Computed values

Within DFT (LDA), monoclinic NbVC [P2/m, no. 10] is found to have a cell volume per atom of 12 Å³/atom. Within DFT (r2SCAN), tetragonal NiAgLiF₄ [P4₁22, no. 91] is found to have a net magnetization of 0.3 Bohr magnetons per atom. ZnSn2GeO4 [Cm] (at 2 GPa) was studied in rev-vdW-DF2, where its longest Sn bond length in the first coordination shell equals 2.353 Å and its volume strain εV equals -3.964 %. Within DFT-PBE, trigonal GaInPSb [P3m1, no. 156] (pressurized to 6 GPa) is found to have a min. optical phonon freq. at Γ (imag. as negative) of -27.61 1/cm. Measurements on NbP (tetragonal, I41md) find a density of 6.5 g/cm³ (298 K). NbP [F-43m] was studied in DFT-PBE, where its calculated density equals 4.740 g/cm3, its mean nearest-neighbour distance equals 2.415 Å, its unit-cell parameter a equals 5.578 Å and its smallest separation between any niobium atom and another atom equals 2.415 Å. Sn5MgO6 [P4mm] was studied in r2SCAN+D3(BJ), where its direction-averaged hole mass mh (harmonic mean) equals 1.347 m_e. monoclinic AlOCl [P2/c, no. 13] (at the lattice parameters of FeOCl) was studied in rev-vdW-DF2, where its electron effective mass m* equals 0.39 m_e. Within PET-OMAD-S (machine-learned potential), trigonal ordered In₀.₅Ga₀.₅Sb [P3m1, no. 156] is found to have a C44 of 19.86 GPa, a Poisson's ratio νH in the Hill approximation of 0.284, an empirically predicted hardness HV of 3.345 GPa, a longitudinal acoustic velocity (polycrystalline average) of 3.611 km s⁻¹, a vt (polycrystal) of 1.984 km s⁻¹ and a Debye temperature (elastic) of 208.3 K. An ultrathin sheet of InSe was studied in DFT-PBEsol, where its ionization potential equals 6.0 eV. BiP [R3m] was studied in PBE+D3(BJ) (remark: doubtful: the gap is so narrow that the bands may be crossed or inverted), where its calculated direct band gap equals 0.256 eV. tetragonal C₃Si [P4̄m2, no. 115] (+2% biaxial strain parallel to (001)) was studied in DFT-PBEsol, where its relative change in the (001) interplanar spacing equals -0.848 %. Within PET-OMAD-S (machine-learned potential), hexagonal GaIn₆Sb [P6̄m2, no. 187] (remark: without LO-TO splitting) is found to have a highest phonon wavenumber at q = 0 (without LO–TO splitting) of 113 1/cm. orthorhombic ordered Sn₀.₃Ge₀.₃Si₀.₄ [Imm2, no. 44] was studied in DFT-PBE, where its cell volume per atom equals 26 Å³/atom. Within DFT-PBE, orthorhombic Al₃P₂As [Imm2, no. 44] is found to have a longitudinal acoustic velocity (polycrystalline average) of 7.054 km s⁻¹, a vt (polycrystal) of 4.063 km s⁻¹ and a Debye temperature (elastic) of 481.0 K. Within DFT-PBEsol, monoclinic SnSi₅Ge₆ [C2, no. 5] is found to have a cell volume per atom of 22 Å³/atom. Within DFT-PBEsol, tetragonal MnCo₄Fe₅ [P4/mmm, no. 123] is found to have a formation energy per atom of 0.0 eV per atom. trigonal GeC [P3m1, no. 156] (-1.5% biaxial strain parallel to (0001)) was studied in DFT (r2SCAN), where its calculated electronic band gap equals 2.3 eV. La2ScLuO6 [Pm] (-1% uniaxial strain along [001]) was studied in DFT-PBE, where its unit-cell parameter a equals 6.182 Å, its lattice parameter b equals 3.882 Å, its cell parameter along the c axis equals 6.153 Å, its calculated density equals 6.704 g/cm3, its mean nearest-neighbour distance equals 2.192 Å and its minimum first-shell coordination distance d_min of Sc equals 2.004 Å. Measurements on CuInTe2 (chalcopyrite, I-42d) find a Young's modulus of 64 GPa (ultrasound). CuInTe2 [R-3m] was studied in PET-OMat-S (machine-learned potential), where its polycrystalline shear modulus in the Voigt-Reuss-Hill approximation equals 18.79 GPa, its modulus of elasticity (Hill average) equals 50.81 GPa, its C11 equals 75.16 GPa, its C12 equals 49.08 GPa, its C13 equals 45.48 GPa and its C33 equals 84.31 GPa. orthorhombic VTaO₄ [Cmmm, no. 65] (alternating spin-up and spin-down (001) planes) was studied in DFT-PBE (remark: doubtful), where its density of states within about 0.4 eV of the Fermi energy equals 0.648 states/eV per atom. In the lab, YNaCs2Cl6 (Fm-3m) shows a volume of 30.97 Å³/atom (diffraction). elpasolite YNaCs₂Cl₆ was studied in DFT-PBE, where its cell volume per atom equals 32 Å³/atom. In the lab, AlSb (F-43m) shows a volume of 28.86 Å³/atom (diffraction). wurtzite AlSb was studied in LAK, where its cell volume per atom equals 31 Å³/atom. monoclinic ZrSSe [C2/m, no. 12] (uniaxial ε_[010] = +1.5%, ε⊥ = 0) was studied in GFN1-xTB (tight binding) (remark: doubtful: it relaxed to a cell whose proportions differ from the given one's by over 8%), where its min. optical phonon freq. at Γ (imag. as negative) equals 50.09 1/cm. rhombohedral Ti₂CN [R3̄m, no. 166] (+3% biaxial strain parallel to (0001)) was studied in DFT-PBEsol, where its unit-cell parameter a equals 3.092 Å, its cell parameter along the c axis equals 14.49 Å, its calculated density equals 5.053 g/cm3, its mean nearest-neighbour distance equals 2.154 Å, its minimum first-shell coordination distance d_min of Ti equals 2.153 Å and its longest Ti bond length in the first coordination shell equals 2.158 Å.